First-principles data

SevenNet-l3i5 (machine-learned potential) gives Pt3Co3Mo2 in P-4m2 a V/N of 13.8 Å³ per atom.

MACE-MPA-0+D3(BJ) (machine-learned potential) predicts that a freestanding sheet of molybdenum(IV) sulfide (bilayer, one layer rotated by 180°, S directly above Mo) has a bilayer E_bind per unit area of 0.555 J/m².

LDA predicts that a freestanding sheet of cadmium diiodide (bilayer, parallel stacking, I over Cd) has an electron affinity (EA) of 4.11 eV.

LDA gives In2IBr in Amm2 (1 + 1 superlattice) (remark: doubtful: it includes the strain energy of another functional's geometry) an E_form of -0.74 eV atom⁻¹.

r2SCAN+rVV10 gives a freestanding sheet of tungsten(IV) sulfide an electron affinity (EA) of 3.83 eV.

GGA-PBEsol gives RbO in Immm a unit-cell parameter a of 4.166 angstrom, a unit cell dimension b of 5.931 angstrom, a c lattice constant of 7.021 angstrom, a mass per unit volume of 3.885 g cm⁻³, an average nearest-neighbor distance of 2.148 angstrom and an average distance from Rb to its 6 nearest neighbors of 2.815 angstrom. In the lab, it shows a = 4.201 Å (experimental cell quoted from Crystal Structures 1, on the paper's own axes) and a density of 3.8 g/cm³.

HSE03 gives a sheet of GeBi2SeTe3 (two layers, turned 180°, Se over a deeper Te) (remark: doubtful: it includes the strain energy of another functional's geometry) a bilayer E_bind per unit area of -0.021 J/m².

r²SCAN gives BiLaTe2F2 in P3m1 (superlattice with 2/2 periodicity) an E_form of -2.00 eV atom⁻¹.

r²SCAN predicts that strontium disulfide in I4/mmm has a V/N of 26.7 Å³ per atom.

GGA-PBE gives MnCoNi in I4mm (remark: doubtful: it includes the strain energy of another functional's geometry) an E_form of 0.09 eV atom⁻¹.

GGA-PBEsol predicts that GaScCu2O4 in P-3m1 (superlattice with 1/1 periodicity) has a theoretical bandgap energy of 1.05 eV.

PBE+D3 gives NaLiClI in R3m a theoretical bandgap energy of 3.47 eV.

GGA-PBE gives nickel disilicide in Fm-3m a V/N of 13.6 Å³ per atom. In experiments on it, the volume is 13.17 Å³/atom (diffraction).

GGA-PBE predicts that Co2SrAs2 in I4/mmm has a unit-cell parameter a of 3.979 angstrom, a c lattice constant of 11.61 angstrom, a mass per unit volume of 6.418 g cm⁻³, an average nearest-neighbor distance of 2.520 angstrom and an average distance from As to its 4 nearest neighbors of 2.330 angstrom. Experimentally, Co2SrAs2 (I4/mmm) has a = 3.947, c = 11.773 Å (ThCr2Si2-type body-centred tetragonal, diffraction).

MACE-MPA-0 (machine-learned potential) gives RuAlBi2O6 in R3 (superlattice with 1/1 periodicity) an E_form of -1.61 eV atom⁻¹.

PBEsol+D3(BJ) gives a freestanding sheet of calcium dichloride an E_form of -2.47 eV atom⁻¹.

PET-OMAD-S (machine-learned potential) predicts that ordered LuAuSn0.5Ge0.5 in P3m1 (superlattice with 1/1 periodicity) has a Voigt–Reuss–Hill shear modulus of 37.91 GPa, an E_Hill of 99.84 GPa, a highest phonon frequency at q = 0 for the cell used in the calculation of 171.4 cm^-1, a ν (Hill average) of 0.317, an isotropic aggregate V_P of 3.374 km s⁻¹ and an aggregate shear-wave velocity V_S of 1.747 km s⁻¹.

GGA-PBEsol gives Nb6InMg in P-4m2 (superlattice with 2/2 periodicity) an E_form of 0.12 eV atom⁻¹.

GGA-PBE predicts that MoNiCuIr in Pmmm has an E_form of 0.10 eV atom⁻¹.

GGA-PBE predicts that WZrGe2Si2 in Amm2 has a theoretical bandgap energy of 0.00 eV.

MACE-MPA-0 (machine-learned potential) predicts that PdNiSiGe in Pm (1 + 1 superlattice) has a V/N of 14.3 Å³ per atom.

GGA-PBEsol gives MgVAsP in P-6m2 (2 + 2 superlattice) a DOS near E_F (about ±0.4 eV) of 0.473 states/eV per atom, a degree of spin polarisation around E_F of -12.55 % and a largest local spin magnetic moment μ_spin of 0.743 μB.

PBE+D3(BJ) predicts that a freestanding sheet of GaCBr (parallel-stacked bilayer, Br on top of Br) has a unit-cell parameter a of 3.409 angstrom, an average nearest-neighbor distance of 2.073 angstrom, a z_max − z_min of the atomic positions of 17.56 angstrom and a center-to-center interlayer distance of 10.62 angstrom.

r²SCAN predicts that a freestanding sheet of MoSSe (bilayer, parallel stacking, Se over Mo) (remark: doubtful) has an electron affinity (EA) of 5.19 eV.

r²SCAN predicts that MgGeAs2 in I-42d has a V/N of 24.6 Å³ per atom.

GGA-PBEsol predicts that HfPbN2 in Ima2 has a theoretical bandgap energy of 2.11 eV.

r²SCAN predicts that CoRhNi2Cu2 in Pmm2 (1 + 1 superlattice) has a DOS near E_F (about ±0.4 eV) of 0.886 states/eV per atom, a degree of spin polarisation around E_F of -57.00 % and a largest local spin magnetic moment μ_spin of 2.023 μB.

PBE+D3(BJ) gives a sheet of Ge2P2Te (two layers, turned 180°, P over a deeper P) a unit-cell parameter a of 3.596 angstrom, an average nearest-neighbor distance of 2.426 angstrom, a z_max − z_min of the atomic positions of 18.10 angstrom and a center-to-center interlayer distance of 10.36 angstrom.

PET-OMat-S (machine-learned potential) gives Sn2CoCuMn2 in P-6m2 an E_form of 0.04 eV atom⁻¹.

rSCAN gives a freestanding sheet of zirconium disulphide (bilayer, one layer rotated by 180°, S directly above S) an electron affinity (EA) of 5.51 eV.

PET-OMat-S (machine-learned potential) gives CrW2NbAsP in Pm (superlattice with 2/2 periodicity) a V/N of 15.2 Å³ per atom.

r²SCAN gives Bi3Sn3Th2 in R-3m (superlattice with 1/1 periodicity) a V/N of 28.6 Å³ per atom.